Simulation summary

Sb_Si in zinc-blende Si₀.₅Ge₀.₅ (1/27 substitution) was studied in DFT (PBEsol), where its energy of substitution equals 0.88 eV.

Within DFT (PBE), a (110)-oriented rock-salt BaTe surface (7.5 Å thick film) is found to have a mean distance to the closest neighbouring atom of 3.478 Å, a height difference between the highest and lowest nuclei in the film of 4.975 Å and a minimum atomic pair distance r_min of 3.430 Å.

A sheet of Sb4Se3S3 (Pmn21) (2 layers) was studied in r2SCAN+D3(BJ), where its ionization potential (IP) equals 5.35 eV.

C substituting for Si (next to 3 Si and 1 Sn) in SnSi7 (P-43m) (1 in 28) was studied in PET-OMAD-S (machine-learned potential), where its energy of substitution equals 1.20 eV.

1T-TiTe2 (P-3m1) was studied in r2SCAN+rVV10, where its calculated electronic band gap equals 0.00 eV. In experiments on it, the band gap is 0 eV (metallic, no gap).

S_Se (site 1 of 2) in Cd₃Se₂Te (P3m1, No. 156) (1/18 substitution) was studied in r2SCAN+D4 (remark: doubtful: it includes the strain energy of another functional's geometry), where its energy of substitution equals -0.12 eV.

MnTe₂ (Pa-3, No. 205) was studied in DFT (PBE) (remark: doubtful), where its volume per atom equals 25.9 Å³/atom.

a (10-10)-oriented wurtzite AlSb surface (P6₃mc, No. 186) (15.0 Å thick film) was studied in AM05, where its CBM depth below vacuum equals 3.61 eV. Experiment gives AlSb (F-43m) an electron affinity of 3.64 eV.